DFT results

- LiNi2IO6 (space group R3): DFT-HSE06 calculated minimum direct band gap 3.823 eV, largest local magnetic moment (spin contribution) 1.745 μ_B
- ZnSiN2 (space group R3m), at 10 GPa: PBEsol on HSE06 bands with spin–orbit coupling (remark: doubtful) p-type carrier mobility at 300 K (orientational average) 60.24 cm2/V·s, hole mobility within the (001) plane at 300 K 82.86 cm2/V·s, μ_h,c (300 K) 14.99 cm2/V·s
- SnS2 (space group Pnnm): DFT-PBEsol minimum optical phonon frequency ω_min at the Γ point (imaginary modes negative) -88.26 cm^-1
- Ag2InAlSe4 (space group I-4): DFT-PBEsol minimum optical phonon frequency ω_min at the Γ point (imaginary modes negative) 24.94 cm^-1
- SnBi2Se2Te2 (space group R3m), +0.8% biaxial strain in the (0001) plane: r2SCAN+rVV10 (remark: without LO-TO splitting) highest Γ-point phonon frequency 167 cm^-1
- KGeTaO5 (space group C2/c): DFT-PBEsol mean atomic volume 13.7 Å³/atom; vs measured: KGeTaO5 (Pna21): volume = 15.31 Å³/atom (diffraction)
- AgCu2PSe4 (space group I-42m): HISS+SOC calculated band gap 1.68 eV
- CaLaPt2Zn2 (space group P-3m1): MACE-MPA-0 (machine-learned potential) bulk elastic modulus 61 GPa
- Pb4P2IBr (space group P2/m): DFT-r2SCAN enthalpy of formation -0.45 eV/atom
- CGe2Pb3Si2 (space group Cm): DFT-HSE06 mean density of states in a window of roughly ±0.4 eV centred on E_F 0.070 states/eV per atom, excess enthalpy over a mechanical mixture of I-42m CGe2Si5 and I-42m CGe2Pb5 138.5 meV/atom
- Cd5ZnSSe5 (space group R3), +1% biaxial strain in the (0001) plane, other dimensions held: DFT-r2SCAN strain energy E_s 2.095 meV/atom, mean in-plane stress σ_∥ (positive = tensile) 1.204 GPa
- SnGe2Br6 (space group C2/m): DD-RSH-CAM calculated band gap 3.09 eV